Experimentally, BeO (P63mc) has a zone-centre TO phonon of 725 cm⁻¹ (wurtzite, single crystal, E1). At the HSE06 hybrid DFT level, wurtzite beryllium oxide (remark: the highest polar mode's) shows a TO(Γ) frequency of 742 cm^-1. At the MS2 level, LaSbS$_{2}$Br$_{2}$ in P2$_{1}$/c shows a formation energy of -1.41 eV atom⁻¹. According to vdW-DF2, BaSrTi$_{2}$O$_{6}$ (BST50) in Fm$\bar{3}$m has a formation energy of -3.45 eV atom⁻¹. Measurements on CdS (P63mc) find a band gap of 2.45 eV (298 K). According to MS2, wurtzite CdS in P63mc has a computed band-gap energy of 1.52 eV. Experiment gives TaPd3 (I4/mmm) a formation enthalpy of -144.4 kJ/mol (direct synthesis calorimetry at 1473 K). At the BEEF-vdW level, D022 TaPd$_{3}$ shows a formation energy of -0.43 eV atom⁻¹. In the lab, Bi2S3 (Pnma) shows a = 11.345, b = 3.994, c = 11.193 Å (diffraction, on the paper's own axes). At the DFT (PBE) level, bismuthinite (bismuth(III) sulfide) in Pnma shows a unit cell dimension a of 11.865 Å, a lattice constant b of 4.019 Å and a length of lattice vector c of 11.191 Å. According to r2SCANh, olivine-type Mg$_{2}$GeSe$_{4}$ has a unit cell dimension a of 13.481 Å, a lattice constant b of 7.841 Å and a length of lattice vector c of 6.329 Å. At the r2SCAN0 level, the Zr-Au compound ZrAu$_{2}$ in I4/mmm shows a formation energy of -0.66 eV atom⁻¹.